Calculated properties

crystal & symmetry & measured & functional & result \\
\hline
LiErO2 & I41/amd & volume = 12.53 Å³/atom (diffraction) & r2SCAN & volume 12 Å^3/atom \\
potassium aluminum niobium oxide (K2AlNbO5) & P-6m2 & - & r2SCAN & magnetic moment 0.0 μ_B/atom \\
LiSiBO4 & I-4 & - & r2SCAN & shear elastic modulus 69 GPa; tensile modulus 166 GPa \\
RuLiIF5 & P-1 & - & r2SCAN+rVV10 & largest local moment 1.43 μ_B; magnetic polarization J 0.00 T; E(lowest non-FM order) − E(FM) -68 meV per magnetic atom \\